When SbGa3Se4Te2 [Cm, #8] is calculated with hybrid DFT (HSE06), the a is 13.53 Å, the b-axis lattice constant is 3.986 Å, the c lattice constant is 13.20 Å, the mass per unit volume is 4.921 g/cm³, the mean nearest-neighbour (NN) spacing is 2.461 Å and the conventional unit-cell parameter β is 121.2 deg.
We ran vdW-DF2 on Ta7Mo [Cmmm] and found that its N(E) within ~0.2 eV of EF is 1.190 states/eV per atom.
When MgZn3S4 [P-43m, #215] (-4.5% (001) biaxial strain) is calculated with M06-HF, the calculated direct gap Eg,dir is 8.451 eV. In experiments on Zn0.75Mg0.25S (alloy, P63mc), the band gap is 3.95 eV (film, 300 K, optical transmission).
We ran DFT-PBEsol on Pt3Ni2Au [P4/mmm, #123] and found that its V/N is 13.9 Å³ per atom.
We ran r2SCAN-L on CdHgS2 [I-42d, #122] (+1% (100) biaxial strain) and found that its E_strain is 0.483 meV/atom and its average in-plane stress (tensile positive) is 0.371 GPa.
We ran DFT (r2SCAN) on Ba2MgS3 [P-3m1] and found that its directional harmonic mean hole mass ⟨1/mh*⟩⁻¹ is 0.588 mₑ.
When Cs4Bi3SbN4 [Cm, #8] is calculated with DFT-PBEsol (remark: doubtful: the cell isn't fully relaxed), the N(E) within ~0.4 eV of EF is 0.632 states/eV per atom, the G_VRH is 5.44 GPa, the Young's modulus (Voigt–Reuss–Hill average) is 13.99 GPa, the frequency of the highest optical mode at Γ in the computed cell is 1981 cm^-1, the mixing energy relative to CsBiN and CsSbN in the C2/m structure is -0.055 meV/atom and the Poisson's ratio (Voigt–Reuss–Hill average) is 0.286.
When LuScO2BrCl [Pmm2] is calculated with rVV10, the calculated Eg is 3.44 eV.
We ran DFT-PBEsol on Ru2CoAl4 [R-3m, #166] (remark: without LO-TO splitting) and found that its top zone-centre optical mode is 351 cm^-1.
When V4NbC4 [I4/m, #87] is calculated with rMGGAC, the N(E) within ~0.2 eV of EF is 0.673 states/eV per atom.
When rock salt zirconium mononitride is calculated with AM05, the N(E) within ~0.2 eV of EF is 0.333 states/eV per atom and the average vF is 10.20 10⁵ m/s.
We ran SevenNet-l3i5 (machine-learned potential) on MoPt2Au2 [P-3m1, #164] and found that its C44 is 7.90 GPa, its Poisson's ratio (Voigt–Reuss–Hill average) is 0.452, its longitudinal sound speed in the polycrystalline material is 3.486 km s⁻¹, its polycrystalline shear wave velocity is 1.032 km s⁻¹ and its θD^el is 136.4 K.
We ran AM05 on BaCuSn [P-6m2] (remark: doubtful: it includes the strain energy of another functional's geometry) and found that its formation energy from the elements is -0.34 eV atom⁻¹.
We ran PET-OMAD-S+D3(BJ) (machine-learned potential) on Sr2SCl2 [P-3m1] and found that its V/N is 26.3 Å³ per atom.
When SrTaNO2 [Ima2, #46] is calculated with DFT (LDA) (remark: doubtful: it includes the strain energy of another functional's geometry), the formation energy from the elements is -2.80 eV atom⁻¹.
When Y2O [Fddd, #70] is calculated with r2SCAN+D3(BJ)-ATM, the N(E) within ~0.4 eV of EF is 0.588 states/eV per atom.
When InGa2Te2 [R3m, #160] is calculated with DFT (LDA), the formation energy from the elements is -0.21 eV atom⁻¹.
We ran HSE12s+SOC on PdPtGe [P4/nmm, #129] (lattice parameters set to PdNiGe values) and found that its calculated Eg is 0.00 eV.
When K3SbSe3 [R3m, #160] (lattice parameters set to K3SbTe3 values) is calculated with DFT (LDA), the calculated direct gap Eg,dir is 1.928 eV.
We ran sX-LDA on barium orthogermanate [I4/mmm, #139] (lattice parameters set to Ba2SnO4 values) and found that its calculated direct gap Eg,dir is 3.658 eV.
We ran DFT-PBEsol on TiAg2 [P6/mmm] and found that its θD^el is 289.7 K.
When GaAlB2N4 [R3m, #160] is calculated with LAK, the formation energy from the elements is -0.81 eV atom⁻¹.
We ran r2SCAN+D4 on Ga2Al3PSb4 [R3m] and found that its calculated direct gap Eg,dir is 0.438 eV.
We ran HISS+SOC on CsB3S5 [P1] and found that its calculated Eg is 3.97 eV.